* 2H-SiC (P63mc), -3% uniaxial strain along [0001]: Vashishta (force field) volume 10 Å³/atom; vs experiment: unstrained SiC (P63mc): volume 10.34 Å³/atom (diffraction)
* CaMgHf2O6 (Imm2): DFT (PBEsol) lowest optical phonon at the zone centre (negative if imaginary) 87.04 cm⁻¹, mean electronic relative permittivity 4.426, long-wavelength refractive index (mean over directions) 2.104
* VSnO₄ (I4₁md): MACE-MPA-0 (machine-learned potential) shear modulus (Hill average) 87.58 GPa, Young's modulus (Hill average) 231.3 GPa, highest zone-centre vibration of the computed cell 717.8 cm⁻¹, Poisson's ratio (Hill average) 0.321, longitudinal speed of sound in a polycrystal 7.649 km/s, transverse speed of sound in a polycrystal 3.931 km/s
* K₄Na₂PAs (P6̄m2): DFT (PBEsol) volume 31 Å³/atom
* Ta₅Mo (C2/m): OFR2 density of states within about 0.2 eV of the Fermi level 1.057 states/eV per atom
* Sc2TiNbGe2 (P-4m2): DFT (r2SCAN) density of states within about 0.2 eV of the Fermi level 0.725 states/eV per atom, Drude plasma energy (mean over directions) 2.507 eV, Drude plasma energy (in the basal plane) 2.640 eV, Drude plasma energy (along c) 2.216 eV, resistivity times mean free path, ρλ (mean over directions) 21.48 10⁻¹⁶ Ω m², resistivity times mean free path, ρλ (in the basal plane) 19.32 10⁻¹⁶ Ω m²
* CaZrPbO5 (P-1), +2.4% uniaxial strain along [100]: DFT (r2SCAN) longest distance from Pb to its first shell of neighbours 2.468 Å, mean transverse strain -0.765 %
* Ti₂NiB₂ (P4/mbm), on the lattice of Ti2RuB2: TPSS theoretical band gap 0.0 eV
* ordered Hf₀.₁₂₅Ti₀.₁₂₅Zr₀.₇₅ (Cmmm), on the lattice of HfTiNb6: SOGGA density of states within about 0.2 eV of the Fermi level 1.206 states/eV per atom
* ZrNiSi₂ (P4mm): DFT (PBEsol) density of states within about 0.4 eV of the Fermi level 0.356 states/eV per atom, shear modulus (Hill average) 61.35 GPa, Young's modulus (Hill average) 157.9 GPa, highest zone-centre vibration of the computed cell 358.7 cm⁻¹, Poisson's ratio (Hill average) 0.287, longitudinal speed of sound in a polycrystal 5.917 km/s
* CdZn4Se4Te (R3m): Stillinger-Weber (force field) shear modulus (Hill average) 28.92 GPa, Young's modulus (Hill average) 76.01 GPa, elastic constant C11 125.3 GPa, elastic constant C12 55.77 GPa, elastic constant C13 41.45 GPa, elastic constant C33 95.12 GPa
* Sr2NbO4 (I4/mmm), at 10 GPa: PBEsol+DMFT largest lasting moment of a d shell in the paramagnet 0.332 μB, largest instantaneous moment of a d shell 1.488 μB, mass enhancement of the quasiparticles 1.357
* RbIrS₂ (R3m): TASK mean electron effective mass 0.55 m_e
* rock-salt RaSe: optB88-vdW volume 40 Å³/atom
* Ru₃InSiGe (I4/mmm): DFT (PBEsol) (remark: without LO-TO splitting) highest zone-center phonon frequency 339 cm-1
* ordered Hf₀.₅Zr₀.₅Co₂ (F4̄3m): PBEsol+DMFT largest lasting moment of a d shell in the paramagnet 0.240 μB, largest instantaneous moment of a d shell 1.477 μB, mass enhancement of the quasiparticles 1.416
* RbLiZnS2 (C2/c): OFR2 volume 22 Å³/atom
* RbLiMgCl4 (I4mm): hybrid DFT (HSE06) theoretical smallest direct gap 5.955 eV, hole mass (harmonic mean over directions) 1.183 m_e
* Ga₇P₅Sb₂ (R3m): DFT-LDA (remark: doubtful: it includes the strain energy of another functional's geometry) formation energy -0.3 eV/atom
* LaCaCu₂Ga₂ (P3̄m1): DFT (PBEsol) density of states within about 0.2 eV of the Fermi level 0.876 states/eV per atom, Drude plasma energy (mean over directions) 4.556 eV, Drude plasma energy (in the basal plane) 4.943 eV, Drude plasma energy (along c) 3.662 eV, resistivity times mean free path, ρλ (mean over directions) 11.16 10⁻¹⁶ Ω m², resistivity times mean free path, ρλ (in the basal plane) 10.02 10⁻¹⁶ Ω m²
* ZnIn₂GeN₄ (I4̄2m): DFT (PBEsol) volume 13 Å³/atom
* FeS (P6₃/mmc): hybrid DFT (HSE06) (remark: doubtful) theoretical band gap 1.1 eV; vs experiment: FeS (hexagonal troilite, P-62c): band gap 0.04 eV
* YLu₂Cd₃ (P3̄m1): PET-OMat-S (machine-learned potential) volume 25 Å³/atom
* Sr₂SbCl (R3̄m): RPA@r2SCAN formation energy -1.8 eV/atom
* MgHg2Te3 (I-4m2): PET-MAD-S 1.6 (machine-learned potential) lowest optical phonon at the zone centre (negative if imaginary) 17.05 cm⁻¹, mean lattice thermal conductivity at 300 K 1.164 W/(m K), lattice thermal conductivity across the c axis at 300 K 1.281 W/(m K), lattice thermal conductivity along the c axis at 300 K 0.928 W/(m K), mean lattice thermal conductivity at 300 K with a single isotope of each element 1.174 W/(m K)
* MgFeNi2C (P4/mmm), -0.5% uniaxial strain along [100]: DFT (PBEsol) volume 11 Å³/atom
* TiSSe (Pnma): PET-OMAD-S (machine-learned potential) lowest optical phonon at the zone centre (negative if imaginary) 31.50 cm⁻¹
* GaS (R3̄m), -3% uniaxial strain along [11-20]: DFT-LDA volume 20 Å³/atom; vs experiment: unstrained GaS (P63/mmc): volume 21.57 Å³/atom (diffraction)
* ordered Rb₀.₈K₀.₂H (R3̄m), -2% biaxial strain in the (0001) plane: DFT-LDA volume 23 Å³/atom
* Ag₂LiSbTe₄ (I4̄2m): PET-OMAD-S (machine-learned potential) elastic constant C44 18.19 GPa, Poisson's ratio (Hill average) 0.337, longitudinal speed of sound in a polycrystal 3.095 km/s, transverse speed of sound in a polycrystal 1.534 km/s, elastic Debye temperature 161.4 K
* ordered GeS₀.₂Te₀.₈ (C2/m): optB88-vdW (remark: doubtful) mean electron effective mass 0.05 m_e
* MgHfPd (P4/nmm): DFT (PBEsol) (remark: without LO-TO splitting) highest zone-center phonon frequency 285 cm-1